DFT results

Calculations on SrMg2PtGa (space group I4mm) with PBEsol (remark: without LO-TO splitting) yield a highest phonon wavenumber at q = 0 (without LO–TO splitting) of 274 cm⁻¹.
Calculations on SrAgSi (space group P63/mmc) (on the lattice of SrCuSi) with HSE06 (remark: without LO-TO splitting) yield a highest phonon wavenumber at q = 0 (without LO–TO splitting) of 368 cm⁻¹.
Calculations on CaLa3Pd2Zn4 (space group C2, no. 5) with PBEsol yield a bulk modulus B0 of 66 GPa.
With r2SCAN, we obtain for SrCaPb2O6 (space group Pmc21) (remark: doubtful) an orientationally averaged electronic relative permittivity εr,∞ of 5.585 and a direction-averaged n(0) of 2.363.
With GFN1-xTB (tight binding), we obtain for Ga3AlN4 (space group I-42m) an average volume per atom of 12.8 Å³ per atom.
With MACE-MPA-0 (machine-learned potential), we obtain for ZrAuZn2 (space group Fm-3m) an enthalpy of formation of -0.32 eV per atom.
Calculations on In4BAs2PSb2 (space group Cm, no. 8) (-0.8% biaxial strain in the (001) plane) with r2SCAN yield an a-axis lattice constant of 13.93 angstrom, a b-axis length of 4.170 angstrom, a unit cell dimension c of 10.35 angstrom, a mass per unit volume of 5.596 g/cc, a mean distance to the closest neighbouring atom of 2.432 angstrom and a minimum first-shell distance around In of 2.543 angstrom.
With r2SCAN, we obtain for CsKH2I4 (space group I422, no. 97) (remark: without LO-TO splitting) a highest phonon wavenumber at q = 0 (without LO–TO splitting) of 756 cm⁻¹.
Calculations on Ga2Al3O8 (space group C2/m) with r2SCAN yield a density of states N(E) averaged over approximately EF ± 0.4 eV of 0.382 states/eV per atom.
With PBEsol+SOC, we obtain for VPb2Br6 (space group C2/m) a largest local spin magnetic moment μ_spin of 2.582 μ_B and a maximum absolute local orbital moment of 0.043 μ_B.
Calculations on 4H-Ag (space group P63/mmc) (+1.2% uniaxial strain along [11-20]) with HISS yield a density of states N(E) averaged over approximately EF ± 0.2 eV of 0.230 states/eV per atom, a ⟨vF⟩ of 15.38 10⁵ m/s, a total energy per atom referenced to zero strain of 0.524 meV/atom and a stress along the uniaxial loading direction (positive for tension) of 0.834 GPa.
With PET-OMAD-S (machine-learned potential), we obtain for Ga4BP4Sb (space group R3m) (at 3 GPa) (remark: without LO-TO splitting) a highest phonon wavenumber at q = 0 (without LO–TO splitting) of 585 cm⁻¹.
Calculations on YNi3Cu2 (space group P6/mmm, no. 191) with PBEsol yield a minimum optical phonon frequency ω_min at the Γ point (imaginary modes negative) of 64.04 cm⁻¹.
Calculations on BaAgO2 (space group P4/mmm, no. 123) with HSE12s+SOC yield a calculated energy gap of 0.00 eV.
Calculations on Tm2In (space group P63/mmc, no. 194) (at 4 GPa) with PBEsol yield a density of states N(E) averaged over approximately EF ± 0.2 eV of 5.880 states/eV per atom, a spin polarization P close to the Fermi level of -90.01 % and a largest local spin magnetic moment μ_spin of 1.361 μ_B.
Calculations on Rh3Pt (space group Pm-3m, no. 221) with HSE06 (remark: doubtful: it includes the strain energy of another functional's geometry) yield a relative energy vs. the I4/mmm polymorph of 3.28 meV/atom.
Calculations on MgFePt2 (space group P4/mmm, no. 123) (-0.5% biaxial strain in the (001) plane) with HSE06 yield a net spin moment of 1.02 μB/atom.
Calculations on lead(II,IV) oxide (space group Pbam, no. 55) (-1.5% biaxial strain in the (100) plane) with HSE06 yield a calculated direct gap Eg,dir of 2.518 eV.
With r2SCAN, we obtain for Ca2HgO3 (space group R-3m, no. 166) an average volume per atom of 16.0 Å³ per atom.
With PBEsol, we obtain for InAl6N7 (space group R3m) (+1% uniaxial strain along [0001]) (remark: without LO-TO splitting) a highest phonon wavenumber at q = 0 (without LO–TO splitting) of 846 cm⁻¹.
Calculations on TaSi (space group I41/amd, no. 141) (on the lattice of TaAl) with r2SCAN yield a density of states N(E) averaged over approximately EF ± 0.2 eV of 0.659 states/eV per atom, a ⟨vF⟩ of 4.905 10⁵ m/s, an isotropically averaged Drude plasma energy of 5.914 eV, a basal-plane Drude plasma energy ħω_p of 5.977 eV, a Drude plasma frequency for light polarized along c of 5.786 eV and a ρ × λ (directional average) of 8.959 10⁻¹⁶ Ω m².
With PET-OMat-S (machine-learned potential), we obtain for Mg6AgZn (space group I4/mmm) an enthalpy of formation of -0.07 eV per atom.
Calculations on D022 TaNi3 (-3.6% biaxial strain in the (001) plane, other dimensions held) with EAM (force field) yield a total energy per atom referenced to zero strain of 54.13 meV/atom and a half-trace of the in-plane stress tensor (compression negative) of -21.87 GPa.
Calculations on monoclinic lutetia (space group C2/m, no. 12) with r2SCAN (remark: without LO-TO splitting) yield a highest phonon wavenumber at q = 0 (without LO–TO splitting) of 641 cm⁻¹. Experiment gives Lu2O3 (Ia-3) a highest zone-centre phonon of 612 cm⁻¹ (Raman).
With r2SCAN, we obtain for Ag2CdGeSeTe3 (space group Cm) (-1% uniaxial strain along [100]) a total energy per atom referenced to zero strain of 0.383 meV/atom and a stress along the uniaxial loading direction (positive for tension) of -0.403 GPa.
With r2SCAN, we obtain for InGa3Al2Sb6 (space group P3m1, no. 156) (remark: doubtful: the gap is so narrow that the bands may be inverted) a conduction-band effective mass of 0.04 m_0.
Calculations on L12 PtPd3 (-3% biaxial strain in the (001) plane, other dimensions held) with MS-B86bl (remark: doubtful) yield a ⟨vF⟩ of 2.816 10⁵ m/s.
Calculations on Nb6MoSn (space group Pm-3, no. 200) with r2SCAN+SOC yield a calculated energy gap of 0.00 eV.
Calculations on GaAl5SbAs5 (space group P3m1) (-3% biaxial strain in the (0001) plane) with evGW0@r2SCAN yield a calculated direct gap Eg,dir of 1.569 eV.
With PBEsol, we obtain for InBi3Sb4O12 (space group P1) a bulk modulus B0 of 25 GPa.
With PBEsol, we obtain for zinc-blende cadmium selenide (+1.5% biaxial strain in the (111) plane) a total energy per atom referenced to zero strain of 3.090 meV/atom and a half-trace of the in-plane stress tensor (compression negative) of 1.251 GPa.
With HSEsol, we obtain for Ca2MnO3 (space group Immm, no. 71) an average volume per atom of 12.2 Å³ per atom.